1. hcp In [P6<sub>3</sub>/mmc]: r2SCAN D<sub>calc</sub> 7.184 g/cm3, average nearest-neighbor distance 3.319 angstrom, cell parameter a 3.378 angstrom, lattice constant c 5.371 angstrom, min. NN distance for In 3.319 angstrom; vs experiment: In (I4/mmm): density = 7.27 g/cm³
2. Nb4Si3 [I4/mmm]: r2SCAN D<sub>calc</sub> 6.751 g/cm3, average nearest-neighbor distance 2.718 angstrom, cell parameter a 3.395 angstrom, lattice constant c 19.46 angstrom, average distance from the Si site to its first coordination shell 2.896 angstrom
3. Mg<sub>2</sub>Hg<sub>2</sub>S<sub>3</sub>Te [R3m]: PBEsol D<sub>calc</sub> 5.286 g/cm3, average nearest-neighbor distance 2.534 angstrom, cell parameter a 4.211 angstrom, lattice constant c 41.33 angstrom, mean Hg-site bond distance (CN = 4) 2.562 angstrom
4. SrTiIrAl [F-43m]: HSE06 D<sub>calc</sub> 8.203 g/cm3, average nearest-neighbor distance 2.857 angstrom, cell parameter a 6.598 angstrom, mean Sr-site bond distance (CN = 8) 2.857 angstrom
5. Ca<sub>2</sub>Ni<sub>3</sub> [P-3m1]: PBEsol D<sub>calc</sub> 3.922 g/cm3, average nearest-neighbor distance 2.447 angstrom, cell parameter a 3.978 angstrom, lattice constant c 7.916 angstrom, average distance from the Ca site to its first coordination shell 2.624 angstrom
6. C<sub>9</sub>F<sub>5</sub>N [P-1]: HSE06+D3 D<sub>calc</sub> 1.766 g/cm3, average nearest-neighbor distance 1.292 angstrom, cell parameter a 4.638 angstrom, cell parameter along the b axis 9.370 angstrom, lattice constant c 10.13 angstrom, average distance from the F site to its first coordination shell 1.319 angstrom
7. Re5Ga [Cmmm]: PBEsol D<sub>calc</sub> 19.08 g/cm3, average nearest-neighbor distance 2.671 angstrom, cell parameter a 3.945 angstrom, cell parameter along the b axis 11.15 angstrom, lattice constant c 3.961 angstrom, average distance from the Re site to its first coordination shell 2.825 angstrom
8. Co<sub>4</sub>AuSn<sub>5</sub> [P4/mmm]: r2SCAN D<sub>calc</sub> 10.11 g/cm3, average nearest-neighbor distance 2.748 angstrom, cell parameter a 3.124 angstrom, lattice constant c 17.28 angstrom, average distance from the Sn site to its first coordination shell 2.727 angstrom
9. Co<sub>3</sub>PtNi<sub>4</sub> [Cm]: PBEsol D<sub>calc</sub> 11.31 g/cm3, average nearest-neighbor distance 2.445 angstrom, cell parameter a 16.30 angstrom, cell parameter along the b axis 2.530 angstrom, lattice constant c 4.335 angstrom, β angle of the conventional unit cell 94.94 degrees
10. In<sub>5</sub>Al<sub>3</sub>As<sub>5</sub>Sb<sub>3</sub> [R3m]: r2SCAN D<sub>calc</sub> 5.045 g/cm3, average nearest-neighbor distance 2.608 angstrom, cell parameter a 4.318 angstrom, lattice constant c 85.33 angstrom, mean Al-site bond distance (CN = 4) 2.586 angstrom
11. GaCoF<sub>6</sub> [R-3]: r2SCAN D<sub>calc</sub> 4.355 g/cm3, average nearest-neighbor distance 1.899 angstrom, cell parameter a 4.922 angstrom, lattice constant c 13.23 angstrom, mean Ga-site bond distance (CN = 6) 1.897 angstrom
12. K2SI3Br3 [Fmm2]: r2SCAN D<sub>calc</sub> 3.826 g/cm3, average nearest-neighbor distance 2.867 angstrom, cell parameter a 10.57 angstrom, cell parameter along the b axis 10.99 angstrom, lattice constant c 10.92 angstrom, average distance from the I site to its first coordination shell 2.712 angstrom
13. La3Ag3Sb4 [I-43d]: r2SCAN D<sub>calc</sub> 7.619 g/cm3, average nearest-neighbor distance 2.936 angstrom, cell parameter a 10.23 angstrom, mean Ag-site bond distance (CN = 8) 2.992 angstrom
14. Sn<sub>4</sub>SSe<sub>2</sub>Te [P4/mmm]: PBEsol D<sub>calc</sub> 6.099 g/cm3, average nearest-neighbor distance 2.920 angstrom, cell parameter a 4.251 angstrom, lattice constant c 11.94 angstrom, mean Sn-site bond distance (CN = 6) 3.000 angstrom
15. Cu<sub>2</sub>Pd<sub>2</sub>In<sub>3</sub>Sn [Pmm2]: r2SCAN D<sub>calc</sub> 9.169 g/cm3, average nearest-neighbor distance 2.701 angstrom, cell parameter a 3.303 angstrom, cell parameter along the b axis 4.252 angstrom, lattice constant c 10.36 angstrom
16. B2 TiRu [Pm-3m]: PBEsol D<sub>calc</sub> 8.761 g/cm3, average nearest-neighbor distance 2.637 angstrom, cell parameter a 3.045 angstrom, mean Ru-site bond distance (CN = 8) 2.637 angstrom; vs experiment: a = 3.067 Å (diffraction)